{"formula": "(100) orthorhombic TlSbO4 surface", "sg": "Cmmm", "case": "3.4 Å slab", "xc": "TM", "work function [eV]": 6.17}
{"formula": "Mg2Rh", "case": "(110) film, about 11 Å thick, with Ti for the outermost Mg", "xc": "GGA-PBEsol", "mean distance to the nearest neighbour [Å]": 2.550, "height between the outermost atoms [Å]": 8.739, "distance from a replaced site to the nearest atom of the rest of the film [Å]": 2.440}
{"formula": "1T-TaS2", "xc": "optB88-vdW", "density of states within about 0.4 eV of the Fermi level [states/eV per atom]": 0.488}
{"formula": "alpha-Cu3V2O8", "sg": "P-1", "case": "vanadium-site iron (Fe_V), sublattice concentration 1/4", "xc": "SCAN+rVV10", "calculated widest gap near the Fermi level [eV]": 0.619, "calculated gap between filled and empty levels [eV]": 0.619, "experiment": "undoped Cu3V2O8 (P-1): band gap = 2.18 eV (powder, diffuse reflectance)"}
{"formula": "(100) tetragonal RbNa2NiO2 surface", "sg": "I4/mmm", "case": "9.3 Å slab", "xc": "r2SCAN meta-GGA", "net magnetic moment [μB/atom]": 0.17}
{"formula": "Nb4Ru4C3N", "sg": "I4mm", "xc": "GGA-PBEsol", "bulk modulus [GPa]": 301}
{"formula": "Mg2InCr3S8", "sg": "R-3m", "case": "Ag substituting for Mg, 1 in 4", "xc": "WC", "remark": "not the ground state", "net spin moment of the cell [μB]": 17, "largest spin moment on one atom [μB]": 2.882}
{"formula": "(010) monoclinic Cu2ZnSiSSe3 surface", "sg": "Cm", "case": "7.7 Å slab", "xc": "r²SCAN+rVV10", "electron affinity [eV]": 3.92}
{"formula": "trigonal Fe4Ir7Ni", "sg": "P-3m1", "case": "iron-site zinc (Zn_Fe) (site 2 of 2), doped with 25% zinc", "xc": "GGA-PBEsol", "density of states within about 0.4 eV of the Fermi level [states/eV per atom]": 1.052, "spin polarisation near the Fermi level [%]": 6.52, "net spin moment of the cell [μB]": 6.562, "largest spin moment on one atom [μB]": 2.391}
{"formula": "orthorhombic HfIrSn", "sg": "Pnma", "xc": "MS-PBEl", "remark": "doubtful: it includes the strain energy of another functional's geometry", "formation energy [eV/atom]": -0.56}
{"formula": "(010) monoclinic PbSn5Se6 surface", "sg": "C2/m", "case": "19.0 Å slab", "xc": "BEEF-vdW", "remark": "doubtful: it includes the strain energy of another functional's geometry", "surface energy [J/m2]": 0.32}
{"formula": "trigonal IrSn", "sg": "P-3m1", "case": "tin-site zinc (Zn_Sn), sublattice concentration 1/18", "xc": "r²SCAN+rVV10", "density of states within about 0.4 eV of the Fermi level [states/eV per atom]": 0.421}
{"formula": "trigonal In4N2PAs", "sg": "P3m1", "case": "neutral nitrogen-on-phosphorus antisite defect (N_P), periodic cell with 32 atoms", "xc": "rSCAN", "density of states within about 0.4 eV of the Fermi level [states/eV per atom]": 0.094}
{"formula": "SrMgAg2Zn2", "sg": "P-3m1", "case": "(11-20) surface, 6.8 Å film", "xc": "HSE06 hybrid DFT", "remark": "doubtful", "density of states within about 0.2 eV of the Fermi level [states/eV per atom]": 0.375}
{"formula": "trigonal PbZnTe2", "sg": "P3m1", "xc": "r²SCAN+D3(BJ)", "formation energy [eV/atom]": -0.31}
{"formula": "orthorhombic Ag4Al3", "sg": "Immm", "case": "neutral silver vacancy (V_Ag) (next to 6 Ag and 6 Al), periodic cell with 35 atoms", "xc": "HSE06 hybrid DFT", "density of states within about 0.4 eV of the Fermi level [states/eV per atom]": 0.249}
{"formula": "tetragonal AgIn5S4Se4", "sg": "P-42m", "case": "selenium-site arsenic (As_Se), sublattice concentration 1/8", "xc": "vdW-DF2", "remark": "doubtful: it includes the strain energy of another functional's geometry", "substitution energy [eV]": 1.17}
{"formula": "orthorhombic PtAgF4", "sg": "Fmmm", "case": "silver-site mercury (Hg_Ag), sublattice concentration 1/4", "xc": "GGA-PBEsol", "lattice constant a [Å]": 8.038, "lattice constant b [Å]": 8.063, "lattice constant c [Å]": 10.48, "mean distance from the doped site to its 8 nearest neighbours [Å]": 2.412, "change in volume per atom [%]": 0.664}
{"formula": "orthorhombic In5Ga3P3As5", "sg": "Pmm2", "case": "neutral arsenic vacancy (V_As) (site 4 of 4), periodic cell with 32 atoms", "xc": "DSH", "remark": "doubtful", "net spin moment of the cell [μB]": 0.500, "largest spin moment on one atom [μB]": 0.058}
{"formula": "tetragonal UAsS", "sg": "P4/nmm", "case": "neutral arsenic vacancy (V_As), periodic cell with 24 atoms", "xc": "GGA-PBEsol", "mean outward shift of the defect site's first shell of neighbours [Å]": -0.041, "largest shift of a host atom [Å]": 0.095}
{"formula": "(10-10) trigonal Mo2PtC surface", "sg": "P-3m1", "case": "7.5 Å slab", "xc": "DFT-LDA", "work function [eV]": 4.61}
{"formula": "orthorhombic In8P6AsSb", "sg": "Amm2", "xc": "SCAN", "calculated widest gap near the Fermi level [eV]": 0.291, "calculated gap between filled and empty levels [eV]": 0.291}
{"formula": "Ag5Sn", "sg": "R32", "xc": "GGA-PBEsol", "bulk modulus [GPa]": 108}
{"formula": "orthorhombic Au5In3", "sg": "Cmcm", "case": "neutral hydrogen interstitial (H_i), 32-atom simulation cell, Au-rich chemical potentials", "xc": "HSE06 hybrid DFT", "remark": "doubtful: it includes the strain energy of another functional's geometry", "formation energy [eV]": 0.67}
{"formula": "rhombohedral KNbO3", "sg": "R3m", "case": "niobium-site nickel (Ni_Nb), doped with 25% nickel", "xc": "mBEEF", "remark": "doubtful", "net spin moment of the cell [μB]": 1}
{"formula": "A15 Mo3Ir", "case": "molybdenum-site titanium (Ti_Mo), sublattice concentration 1/24", "xc": "TM", "remark": "doubtful: it includes the strain energy of another functional's geometry", "substitution energy [eV]": -1.04}
{"formula": "LaAuO", "sg": "P4/nmm", "case": "(101) surface, 3.5 Å film", "xc": "r2SCAN meta-GGA", "electron affinity [eV]": 2.37}
{"formula": "rhombohedral CoPt2Ni4", "sg": "R3m", "xc": "EAM (force field)", "shear modulus (Hill average) [GPa]": 60.98, "Young's modulus (Hill average) [GPa]": 164.6, "elastic constant C11 [GPa]": 277.8, "elastic constant C12 [GPa]": 143.9, "elastic constant C13 [GPa]": 125.9, "elastic constant C33 [GPa]": 299.5}
{"formula": "(101) tetragonal V8Pt surface", "sg": "I4/mmm", "case": "5.7 Å slab", "xc": "GGA-PBEsol", "surface energy [J/m2]": 3.01}
{"formula": "orthorhombic TaMoTe4", "sg": "Pmn21", "case": "two-dimensional crystal, 2-layer-thick film", "xc": "HSE06+D3(BJ)", "remark": "doubtful", "work function [eV]": 5.14}
{"formula": "VPt12Pd3", "sg": "P4/mmm", "xc": "PET-OMat-S (machine-learned potential)", "shear modulus (Hill average) [GPa]": 57.24, "Young's modulus (Hill average) [GPa]": 158.4, "elastic constant C11 [GPa]": 272.3, "elastic constant C12 [GPa]": 206.0, "elastic constant C13 [GPa]": 201.7, "elastic constant C33 [GPa]": 276.0}
{"formula": "trigonal MgScNi", "sg": "P31m", "xc": "DFT-LDA", "density of states within about 0.4 eV of the Fermi level [states/eV per atom]": 0.853}